Compound, Symmetry, System, Theory, Remark, Result, measured
BeB9O13(OH)3, P1, (001) surface, r²SCAN, -, E_surf 0.7 J m-2, -
calcium tantalum tungsten carbide (CaTaWC), P63mc, -, r²SCAN, -, calculated band gap 0.0 eV, -
thallium ruthenium oxide (TlRuO3), Fd-3m, -, r²SCAN, -, calculated density 8.64 g/cm3; energy relative to competing phases 9 meV atom⁻¹; atomization energy per atom 4.42 eV/atom; electronic density of states at the Fermi level N(EF) 0.27 per eV per atom, -
rubidium magnesium hafnium oxide (Rb2MgHfO4), Pnnm, -, r²SCAN, -, formation energy -2.7 eV/atom, -
LiMnRhO4, P3121, -, r2SCAN+U, -, calculated density 5.28 g/cm3; energy relative to competing phases 5 meV atom⁻¹, -
gallium germanide (Ga6Ge), R-3m, spin-restricted, r²SCAN, -, atomic volume 23 Å3/atom, -
platinum aluminum chromium selenide (PtAlCrSe4), P21/m, -, r2SCAN+rVV10, the magnetic order is undecided, site magnetic moment (max.) 2.98 μB; magnetization 0.23 T; energy of the lowest non-ferromagnetic order relative to the ferromagnetic state 0.0 meV per magnetic atom, -
Ti3O5, Cmcm, -, HSE, -, calculated minimum vertical gap between the valence and conduction bands 1.53 eV; calculated density 4.02 g/cm3; energy relative to competing phases 16 meV atom⁻¹, "Ti3O5 (C2/m): band gap = 0.3 eV (single crystal, 295 K, onset of optical conductivity from polarized reflectivity); Ti3O5 (monoclinic, C2/m): density = 4.24 g/cm³ (theoretical density)"
gold iridium oxide (Au2IrO3), C2/m, -, r²SCAN, -, atomic volume 14 Å3/atom, -
silver scandium sulfide (AgScS2), P3m1, (01-13) slab, r²SCAN, perhaps lowered by a distortion, E_surf 0.5 J m-2, -
Ag5AlS4, P21, -, r2SCAN+rVV10, -, atomic volume 20 Å3/atom, -
palladium sulfide (Pd4S), P-421c, -, r²SCAN, -, formation energy -0.2 eV/atom, formation enthalpy = -67 kJ/mol (298 K)